Simulation summary

## ZrPtNi4 (F-43m)
GGA-PBEsol results
volume: 13 Å³ per atom

## ceria (CeO2) (No. 225), (111) surface plane, 6.2 Å film
GGA-PBEsol results
conduction band minimum below the vacuum level: 4.3 eV
experimental value: CeO2 (Fm-3m): electron affinity 4 eV (from conduction band minimum versus vacuum)

## ScGaIn6Al2N10 (C2)
HSE12s results
ΔH_mix relative to ScIn3AlN5 (Imm2) and GaIn3AlN5 (Imm2): 1.955 meV atom⁻¹

## Y2Ni2Te(11-20) (No. 187), 4.0 Å film
SevenNet-0 (machine-learned potential) results
surface energy γ: 0.8 J/m2

## Ba2Ag2CoO2Se2 (I4/mmm), (100) surface, 6.0 Å film
DFT-LDA results
DOS near EF (about ±0.2 eV): 0.439 states/eV per atom
spin polarisation near the Fermi level: -59.60 %
largest atomic spin magnetic moment: 1.917 μB

## Sb2SSe2 (R3m), sheet, 2 layers
HSE03 results
calculated Eg^dir: 0.659 eV
experimental value: Sb2SSe2 (alloy, Pnma): band gap 1.25 eV (nanostructure, optical absorption)

## Ti2ZnN(001) (No. 63), 4.1 Å film
DFT-LDA results
calculated bandgap energy: 0.0 eV

## SrPd4Ag (No. 216), Ba on the Sr site, 1 in 4
r²SCAN results
ΔE_sub: 0.5 eV

## CoS2 (Pa-3)
r²SCAN results
DOS near EF (about ±0.4 eV): 0.321 states/eV per atom
spin polarisation near the Fermi level: 99.97 %
largest atomic spin magnetic moment: 1.049 μB
experimental value: ordered moment 0.9 μB (pyrite, for Co, 2 K)

## Ca5MgS6 (C2/m), neutral Ca vacancy (site 1 of 3), 36-atom cell
r²SCAN results
remark: doubtful: the moment doesn't fit the electron count, so bands are partly filled on this k-mesh
net spin magnetic moment per cell: 1.009 μB
largest atomic spin magnetic moment: 0.142 μB

## PtAg3 (R-3m), (11-20) surface, 8.4 Å film
r²SCAN results
mean nearest-neighbor separation: 2.751 angstrom
film thickness t from the outermost nuclear positions: 7.127 angstrom
shortest interatomic distance: 2.590 angstrom

## In2AlP3 (Cm), (010) surface, 6.1 Å film
HSE results
calculated bandgap energy: 1.2 eV

## CoPTe (Pmn21), (100) surface, 9.0 Å film
GGA-PBEsol results
work function: 4.8 eV

## LiAuP2 (No. 9)
r²SCAN results
calculated widest DOS gap near the Fermi level EF: 0.401 eV
calculated ε(lowest unoccupied) − ε(highest occupied): 0.401 eV

## LaRh2CoGa4 (No. 166), neutral missing Rh atom, 32-atom cell
HSE results
DOS near EF (about ±0.4 eV): 0.313 states/eV per atom

## Ba2ScPd4Sb3 (No. 115), neutral missing Ba atom, 30-atom cell, from the pure elements
r²SCAN results
energy of formation: 3.5 eV

## RuRhAlSi (No. 216), neutral missing Al atom, 32-atom cell
r²SCAN results
DOS near EF (about ±0.4 eV): 0.151 states/eV per atom

## CaHgO2(11-20) (No. 194), 3.6 Å film
GGA-PBEsol results
surface energy γ: 0.5 J/m2

## SrGeTeO6(11-20) (No. 149), 10.2 Å film
HSE results
calculated Eg^dir: 3.658 eV

## Fr2TlRhF6 (No. 225)
HSE results
CBM effective mass: 0.97 m0

## KTcO3 (No. 11)
r²SCAN results
remark: doubtful: it includes the strain energy of another functional's geometry
formation enthalpy: -1.8 eV per atom

## RaIn2P2 (No. 194), neutral P self-interstitial, 30-atom cell
r²SCAN results
net spin magnetic moment per cell: 1 μB
largest atomic spin magnetic moment: 0.232 μB

## LiNbO3-type ZnTiO3 (R3c)
GGA-PBEsol results
volume: 10 Å³ per atom

## Ca3Sn2PbHg3O6Cl6 (No. 8)
HSE results
avg. distance from Pb to its 3 NNs: 2.404 angstrom
avg. distance from Sn to its 3 NNs: 2.183 angstrom

## TiCoAl (No. 107), Nb on the Ti site, 1 in 9
PET-MAD-S 1.6 (machine-learned potential) results
ΔE_sub: 0.3 eV

## YAu2GaAl (No. 129), neutral missing Al atom, 30-atom cell, from the pure elements
PET-OMAD-S (machine-learned potential) results
energy of formation: 2.1 eV

## CoPt2Ni4 (R3m), (11-20) surface, 5.2 Å film
r2SCAN+rVV10 results
net spin moment: 0.9 μB per atom

## K3LaF6 (No. 12)
SevenNet-l3i5 (machine-learned potential) results
volume: 21 Å³ per atom

## Hf3RhCu2Al3 (No. 157)
r²SCAN results
DOS near EF (about ±0.4 eV): 0.567 states/eV per atom

## HfCoSi (No. 62), Al on the Co site, 1 in 8
r²SCAN results
ΔE_sub: 0.7 eV

## Ga5Al3As8 (No. 160), Si on the Al site (site 2 of 3), 1 in 9
PBEsol+D3 results
remark: doubtful: it includes the strain energy of another functional's geometry
ΔE_sub: 1.6 eV

## MgZrSb(001) (No. 139), 7.4 Å film
r²SCAN results
DOS near EF (about ±0.2 eV): 0.519 states/eV per atom